Simulation summary

Task: estimate the MGGAC result for InAg2KCl6 in R-3 (remark: doubtful).
Answer: hole eff. mass (directional harmonic avg.) 5.141 m₀

Q: What does r2SCAN give for Li2AuGa in F-43m?
A: The room-temperature resistivity is 8.7 μΩ-cm.

Task: estimate the r2SCAN+rVV10 result for Pb2Br2ICl in Pm.
Answer: mean atomic volume 36.0 Å^3/atom

Q: What does BEEF-vdW give for TlO in I4/mmm?
A: The calculated band gap E_g is 0.00 eV.

In experiments on unstrained Mg2SiO4 (Pnma), the volume is 10.33 Å³/atom (298 K, diffraction).
Q: What does rigid-ion Morse (force field) give for Mg2SiO4 in P-3m1 (+0.5% equibiaxial strain in (0001))?
A: The mean atomic volume is 10.9 Å^3/atom.

Q: What does PBEsol give for CdSe in R3m (remark: without LO-TO splitting)?
A: The highest optical phonon frequency at Γ is 197 cm^-1.

Task: estimate the EAM (force field) result for Ta2MoAu in Fm-3m.
Answer: lowest zone-center optical phonon frequency (negative if imaginary) 116.4 cm^-1

Q: What does r2SCAN give for Na3KRb2F6 in C2?
A: The ΔH_f is -2.86 eV atom⁻¹.

Task: estimate the PET-MAD-S 1.6 (machine-learned potential) result for InYF6 in Fm-3m (remark: without LO-TO splitting).
Answer: highest optical phonon frequency at Γ 622 cm^-1

Task: estimate the r2SCAN result for SnPbY2O6 in R-3.
Answer: ΔH_f -2.62 eV atom⁻¹

Q: What does optB88-vdW give for SnGe3STe3 in Pm (remark: without LO-TO splitting)?
A: The highest optical phonon frequency at Γ is 210 cm^-1.

Q: What does PET-MAD-S 1.6 (machine-learned potential) give for Ag2Au3PtPd4La2 in Pm?
A: The G_VRH is 33.34 GPa, the Young's modulus (Voigt–Reuss–Hill average) is 90.42 GPa, the highest phonon frequency at q = 0 for the cell used in the calculation is 229.7 cm^-1, the mixing energy relative to LaPd2Pt2Ag and LaPd2Au2Ag in the Imm2 structure is -2.481 meV/atom, the VRH Poisson's ratio is 0.356 and the polycrystalline longitudinal elastic wave velocity v_l is 3.498 km/s.